Computed values

In the lab, PdCoO2 (R-3m) shows a work function of 7.8 eV (single crystal, (0001) face, scanning tunnelling microscopy). Within PBEsol, a (11-20)-oriented delafossite PdCoO₂ surface (4.3 Å film) is found to have a work function Φ of 4.68 eV. Measurements on Zr (P63/mmc) find a work function of 4 eV. Within r2SCAN, a (11-20)-oriented alpha-Zr surface (11.1 Å film) is found to have a work function Φ of 3.04 eV.